Calculated properties

[mBEEF] Mg2Au2Ga in Immm: volume per atom = 18.4 Å³/atom
[DFT (PBEsol)] orthorhombic Ta₃Rh₅ in No. 65, +1.2% equibiaxial strain in (010): volume per atom = 15.2 Å³/atom
[DFT (PBEsol)] tetragonal Mg₄Sc₅Ni in No. 123, under uniaxial strain of +2% in the [001] direction: volume per atom = 21.4 Å³/atom
[PET-OMat-S (machine-learned potential)] orthorhombic Zn₃HgSe₂Te₂ in No. 38: volume per atom = 28.3 Å³/atom
[r²SCAN+SOC] rhombohedral Ta₅C₃P₂ in No. 166: volume per atom = 12.9 Å³/atom
[PET-MAD-S 1.6 (machine-learned potential)] trigonal Ga₂AlBP₃Sb in No. 156: volume per atom = 19.9 Å³/atom
[DFT (PBEsol)] tetragonal NaAlSiTe₄ in No. 82: volume per atom = 33.9 Å³/atom
[SevenNet-l3i5+D3(BJ) (machine-learned potential)] monoclinic Cu₄ZnHgGe₂S₂Se₆ in No. 8, -1.5% equibiaxial strain in (001): volume per atom = 21.1 Å³/atom
[HSE06 hybrid DFT] trigonal Pt₂PdCo₃ in No. 156: volume per atom = 13.9 Å³/atom
[r2SCAN meta-GGA] Au4In3Sn3 in P3m1: volume per atom = 23.7 Å³/atom
[MACE-MPA-0 (machine-learned potential)] rhombohedral In₃Al₂N₂Sb₃ in No. 160: volume per atom = 24.8 Å³/atom
[r2SCAN meta-GGA] rock salt zinc sulfide in No. 225, -1.6% equibiaxial strain in (001): volume per atom = 16.0 Å³/atom; vs experiment: unstrained ZnS (8-layer polytype, P63mc): volume 19.71 Å³/atom (diffraction)
[SevenNet-l3i5 (machine-learned potential)] MnRu2Al3 in P4/mmm: volume per atom = 13.8 Å³/atom
[r2SCAN meta-GGA] TaMoNiAl in F-43m, -0.75% uniaxial strain along [001]: volume per atom = 14.6 Å³/atom
[AM05] CrC in Fm-3m: volume per atom = 8.2 Å³/atom
[r2SCAN meta-GGA] Cd4HgS4Te in Cm, -0.8% biaxial strain in the (001) plane: volume per atom = 27.1 Å³/atom
[DFT (PBEsol)] rutile tungsten dioxide in No. 136: volume per atom = 11.0 Å³/atom; vs experiment: WO2 (P21/c): volume 11.09 Å³/atom (diffraction)
[r2SCAN meta-GGA] trigonal K₃ErV₂O₈: volume per atom = 16.2 Å³/atom; vs experiment: volume 16.26 Å³/atom (293 K, diffraction)
[MACE-MPA-0 (machine-learned potential)] monoclinic MgSnCSe in No. 5: volume per atom = 20.6 Å³/atom
[rVV10] trigonal Ta₂Sn₂S₇Se in No. 156, under 1 GPa: volume per atom = 21.6 Å³/atom
[PET-OMat-S (machine-learned potential)] Cu3Au-type PtCu₃: volume per atom = 12.8 Å³/atom
[HSE06 hybrid DFT] La3In4Ge2 in C2/m: volume per atom = 27.6 Å³/atom
[rev-vdW-DF2] monoclinic HfZr₂STe₅ in No. 8, +1% equibiaxial strain in (001): volume per atom = 29.4 Å³/atom
[r2SCAN meta-GGA] hexagonal HfCo₆Ge₆ in No. 191, +0.8% equibiaxial strain in (101̄0): volume per atom = 13.0 Å³/atom
[r2SCAN meta-GGA] monoclinic Cu₂CdSiSSe₃ in No. 8: volume per atom = 21.5 Å³/atom
[DFT (PBEsol)] monoclinic Ta₂PdNiSi₄ in No. 6: volume per atom = 14.4 Å³/atom
[DFT (PBEsol)] rhombohedral BaSrRhGe in No. 160, -2% equibiaxial strain in (0001): volume per atom = 32.9 Å³/atom
[SevenNet-0 (machine-learned potential)] BaSrAg2PSb in Imm2: volume per atom = 28.4 Å³/atom
[r²SCAN+rVV10] rhombohedral Sc₂Y₂GaN₅ in No. 166: volume per atom = 12.2 Å³/atom
[PET-MAD-S 1.6 (machine-learned potential)] trigonal Ti₃TaAl₂N₂ in No. 164: volume per atom = 13.3 Å³/atom
[HSE06 hybrid DFT] monoclinic NaBiZr₂O₆ in No. 12: volume per atom = 16.8 Å³/atom
[SevenNet-l3i5 (machine-learned potential)] orthorhombic MnFe₂PtNi₂ in No. 47 (remark: doubtful: it relaxed to a cell whose proportions differ from the given one's by over 8%): volume per atom = 12.4 Å³/atom